DFT results

According to PBE, orthorhombic Cl$_{4}$MnNa$_{2}$ (Pbam) (-1.5% uniaxial strain along [001]) has a lattice constant a of 6.976 Å, a b-axis length of 12.14 Å, a lattice constant c of 3.814 Å, a crystal density of 2.495 g/cm3, a mean nearest-neighbour (NN) spacing of 2.619 Å and a shortest bond length from Mn to its first coordination sphere of 2.509 Å. When Cl4MnNa2 (Pbam) is measured, a = 6.93, b = 11.86, c = 3.86 Å (diffraction, on the paper's own axes). When unstrained Cl4MnNa2 (Sr2PbO4 type, Pbam) is measured, the density is 2.53 g/cm³ (single crystal, flotation in toluene).